DFT results

At the PET-OMat-S (machine-learned potential) level, TaAlCu4 (space group F-43m) (remark: without LO-TO splitting) shows a highest-frequency Γ mode without LO–TO splitting of 365 cm-1. According to SevenNet-l3i5 (machine-learned potential), PbHgK2O4 (space group P2/m) (remark: without LO-TO splitting) has a highest-frequency Γ mode without LO–TO splitting of 430 cm-1. At the HISS+SOC level, chalcopyrite MgGeP2 (remark: without LO-TO splitting) shows a highest-frequency Γ mode without LO–TO splitting of 407 cm-1. According to MEAM (force field), L12 MnNi3 (space group Pm-3m) (-0.8% biaxial strain in the (001) plane) (remark: without LO-TO splitting) has a highest-frequency Γ mode without LO–TO splitting of 325 cm-1. According to r2SCAN, Pt5Ge (space group C2/m) (remark: without LO-TO splitting) has a highest-frequency Γ mode without LO–TO splitting of 246 cm-1. According to HSE06, NbVP2 (space group P-3m1) (remark: without LO-TO splitting) has a highest-frequency Γ mode without LO–TO splitting of 421 cm-1. At the optB88-vdW level, hexagonal CdTe (remark: without LO-TO splitting) shows a highest-frequency Γ mode without LO–TO splitting of 138 cm-1. In the lab, CdTe (F-43m) shows a highest zone-centre phonon of 141 cm⁻¹ (Raman scattering). At the PBEsol level, NiPtIrZr (space group Pmmm) (remark: without LO-TO splitting) shows a highest-frequency Γ mode without LO–TO splitting of 216 cm-1. At the rev-vdW-DF2 level, ZrSnS4 (space group P2/m) (remark: without LO-TO splitting) shows a highest-frequency Γ mode without LO–TO splitting of 320 cm-1. At the r2SCAN level, TiO2(B) (under uniaxial strain of +0.5% in the [001] direction) (remark: without LO-TO splitting) shows a highest-frequency Γ mode without LO–TO splitting of 847 cm-1. Experiment gives TiO2 (C2/m) a highest zone-centre phonon of 857 cm⁻¹ (nanostructure, Raman spectroscopy). According to r2SCAN, Rb4HClBr2 (space group P2/m) (under uniaxial strain of -2% in the [001] direction) (remark: without LO-TO splitting) has a highest-frequency Γ mode without LO–TO splitting of 464 cm-1. At the PBEsol level, CdCu2SiO4 (space group C2/m) (in the unit cell of Cu2ZnSiO4) (remark: without LO-TO splitting) shows a highest-frequency Γ mode without LO–TO splitting of 822 cm-1. At the r2SCAN level, Ga2MoNaF6 (space group Fm-3m) (remark: without LO-TO splitting) shows a highest-frequency Γ mode without LO–TO splitting of 554 cm-1. According to PBEsol, In2Ga3AsBi4 (space group R3m) (remark: without LO-TO splitting) has a highest-frequency Γ mode without LO–TO splitting of 199 cm-1. At the MACE-MPA-0 (machine-learned potential) level, B11 AgTi (remark: without LO-TO splitting) shows a highest-frequency Γ mode without LO–TO splitting of 281 cm-1. According to PBEsol, LaAlSi (space group P-6m2) (remark: without LO-TO splitting) has a highest-frequency Γ mode without LO–TO splitting of 418 cm-1. As measured, LaAlSi (body-centered tetragonal, LaPtGe-type, I41md) has a highest zone-centre phonon of 422 cm⁻¹ (single crystal, 300 K, polarized Raman spectroscopy).